ordered Mg₀.₅Zn₀.₅S₀.₅Se₀.₅ (space group R3m, rhombohedral), (101̄0) plane strained biaxially by -2.4% / DFT-r2SCAN / volume: 22 A^3/atom
scheelite-type scandium orthovanadate (space group I4₁/a, tetragonal), (001) plane strained biaxially by +0.75% / vdW-DF2 / volume: 11 A^3/atom; vs experimental value: unstrained ScVO4 (I41/amd): volume = 11.72 Å³/atom (diffraction)
ordered Mg₀.₇₅Zn₀.₂₅O (space group Pmmm, orthorhombic), -3% axial strain in the [010] direction / DFT-r2SCAN / volume: 9 A^3/atom
Bi₂Ca₂Sr (space group P3̄m1, trigonal) / DFT (LDA) / volume: 35 A^3/atom